DFT results

Mg2V2O7 (magnesium pyrovanadate) (C2/m) by DFT (r2SCAN) → volume 12.0 Å³ per atom [experiment: Mg2V2O7 (P-1): volume 12.13 Å³/atom (diffraction)]
MgBa3Si2O8 (C2/c), spin-unpolarized by DFT (r2SCAN) → volume 14.2 Å³ per atom
HgV2O6 (mercury(II) metavanadate) (P-1) by r2SCAN+rVV10 → volume 12.9 Å³ per atom [experiment: HgV2O6 (Pbca): volume 11.81 Å³/atom (diffraction)]
Cs2NaYH3F3 (P4/mmm) by DFT (r2SCAN) → volume 19.0 Å³ per atom
ReV3C3 (I-43m) by DFT (r2SCAN) → volume 9.9 Å³ per atom
CuTe (cupric telluride) (Cm), spin-unpolarized by DFT (r2SCAN) → volume 24.3 Å³ per atom [experiment: CuTe (Pmmn): volume 21.37 Å³/atom (diffraction)]
Ti6O11 (C2/m) by DFT (r2SCAN) → volume 11.1 Å³ per atom [experiment: volume 11.48 Å³/atom (diffraction)]
Mo7V2Cu2S18 (C2/m) by DFT (r2SCAN) → volume 17.9 Å³ per atom
AlInBaO4 (P6_3) by DFT (r2SCAN) → volume 16.6 Å³ per atom
In5Cu4Ti (Cmmm) by DFT (r2SCAN) → volume 18.1 Å³ per atom
GaHg2AgS4 (P4_2/n) by DFT (r2SCAN) → volume 29.0 Å³ per atom
Al4LiCsSb2Te4 (I-4m2) by r2SCAN+rVV10 → volume 31.7 Å³ per atom
NaCa3GeSe3 (I-43m) by DFT (r2SCAN) → volume 26.1 Å³ per atom
CeSiO (Cmcm) by DFT (r2SCAN) → volume 18.0 Å³ per atom
SnRh2ZrSb2 (P-4m2) by r2SCAN+rVV10 → volume 21.1 Å³ per atom
Ba8Hf3Nb4O24 (Pm-3m) by hybrid DFT (HSE06) → volume 14.5 Å³ per atom
SnSi2O5 (P2_1/c) by DFT (r2SCAN) → volume 15.9 Å³ per atom
Zr4Ta4C7 (R3m), no spin by DFT (r2SCAN) → volume 12.7 Å³ per atom
Pb7La (P4/mmm) by DFT (r2SCAN) → volume 30.8 Å³ per atom
V5S8 (pentavanadium octasulfide) (C2/m) by DFT (r2SCAN) → volume 19.2 Å³ per atom
Co2AcSi2 (Pnma) by DFT (r2SCAN) → volume 17.6 Å³ per atom
Li3NaB4C4 (P-3m1) by HSE06+D3 → volume 7.7 Å³ per atom
Al4CuFe3 (P1) by DFT (r2SCAN) → volume 12.8 Å³ per atom
YMn3O5 (P63/mmc) by DFT (r2SCAN) → volume 12.8 Å³ per atom
W4HN71 (P1) by HSE06+D3 → volume 15.5 Å³ per atom
TaScC2 (Pnma) by DFT (r2SCAN) → volume 12.5 Å³ per atom
PdCd16Te16 (R3m) by DFT (r2SCAN) → volume 34.4 Å³ per atom
HfY5N6 (C2/m) by DFT (r2SCAN) → volume 14.0 Å³ per atom
Zr2FeNiSb2 (I-42d) by r2SCAN+rVV10 → volume 18.6 Å³ per atom
Al2Fe6Zr3Hf (R3m) by DFT (r2SCAN) → volume 15.2 Å³ per atom
BeZnMgTe3 (Cc) by r2SCAN+rVV10 → volume 27.7 Å³ per atom
In3BO6 (Pnma) by DFT (r2SCAN) → volume 11.6 Å³ per atom